First-principles data

Task: estimate the PBE result for rhombohedral Ta3Co8Al (R3m, rhombohedral) (at a pressure of 5 GPa).
Answer: calculated bandgap 0.0 eV

Task: estimate the PBE+D3(BJ) result for orthorhombic SiS2 (at a pressure of 4 GPa).
Answer: calculated bandgap 2.2 eV

Q: What does HSE06 give for rhombohedral ScGa2AlO6 (R3, rhombohedral)?
A: The calculated bandgap is 5.2 eV.

Task: estimate the r2SCAN+rVV10 result for tetragonal Ca4BiAs (I4mm, tetragonal) (remark: doubtful: the gap is so narrow that the bands may be crossed or inverted).
Answer: calculated bandgap 0.1 eV

Q: What does PBE+D2 give for MgGeN2 (R-3m) (-0.8% uniaxial strain along [0001])?
A: The calculated bandgap is 2.3 eV.
Measurements on MgGeN2 (Pna21) find a band gap of 4.28 eV (film, optical transmittance).

Q: What does PBE0@PBE give for a freestanding sheet of W2S3Se (in-plane strain: +2%, biaxial)?
A: The calculated bandgap is 2.5 eV.

Task: estimate the HSE03 result for hexagonal BiTaC2 (P63mc, hexagonal).
Answer: calculated bandgap 1.2 eV

Task: estimate the r2SCAN result for trigonal Al3P2As (P3m1, trigonal) ((10-10) in-plane biaxial strain of +0.75%).
Answer: calculated bandgap 1.6 eV

Task: estimate the r2SCAN result for orthorhombic Ti2NbN3 (Immm, orthorhombic) ((001) in-plane biaxial strain of +0.75%).
Answer: calculated bandgap 0.0 eV

Task: estimate the HSE06@PBE result for rhombohedral RbLaS2 (R-3m, rhombohedral) (+2.4% biaxial (10-10) strain at constant perpendicular cell length).
Answer: calculated bandgap 3.6 eV
Measurements on RbLaS2 (R-3m) find a band gap of 3.84 eV (doped, band edge in photoluminescence excitation).

Q: What does HSE06@PBE give for orthorhombic ZrSi2O6 (C222, orthorhombic) (at a pressure of 8 GPa)?
A: The calculated bandgap is 6.7 eV.

Task: estimate the HSE06@PBE result for α-PbF2 (Pnma, orthorhombic).
Answer: calculated bandgap 5.7 eV
As measured, PbF2 (CaF2 type, Fm-3m) has a band gap of 5.0 eV (approximate).